Calculated properties

In2Ga2S3Se [R3m], +1% biaxial strain in the (0001) plane | r2SCAN+D3(BJ)+SOC | mean atomic volume 25 Å³/atom
Ba₂TiSnO₆ (barium titanium tin oxide) [Fm3̄m], at 6 GPa | hybrid DFT (HSE06) | mean atomic volume 13 Å³/atom
Zr3Ag3Cu2 [P-62m] | DFT (r2SCAN) | mean atomic volume 18 Å³/atom
Cr₄Ga intermetallic [I4/m] | vdW-DF3-opt1 | mean atomic volume 12 Å³/atom
TiNbVBi intermetallic [I4/mmm] | r2SCAN+SOC | mean atomic volume 18 Å³/atom
tetragonal scheelite BiVO4 [I41/a] | DFT-PBEsol | mean atomic volume 13 Å³/atom; vs measured: BiVO4 (Pbcn): volume 13.51 Å³/atom (diffraction)
Rb2MoI4Br2 [I4/mmm] | AM05 | mean atomic volume 40 Å³/atom
Ba₂V₃O₉ (barium vanadium oxide) [P2₁], +1.5% uniaxial strain along [001] | DFT (r2SCAN) | mean atomic volume 15 Å³/atom; vs measured: unstrained Ba2V3O9 (P21): volume 14.70 Å³/atom (diffraction)
SiP [R3m] | r2SCAN+D3(BJ) | mean atomic volume 20 Å³/atom; vs measured: SiP (Cmc21): volume 20.64 Å³/atom (293 K, diffraction)
Ag₂Cu₂TiS₄ (silver copper titanium sulfide) [I4̄2m] | r2SCAN+SOC | mean atomic volume 20 Å³/atom
Al4CO4 [Cmc21] | DFT (r2SCAN) | mean atomic volume 12 Å³/atom; vs measured: volume 12.46 Å³/atom (diffraction)
B1 BaTe, at 0.5 GPa | DFT-PBEsol | mean atomic volume 41 Å³/atom; vs measured: BaTe (Fm-3m) at ambient pressure: volume 42.62 Å³/atom (diffraction)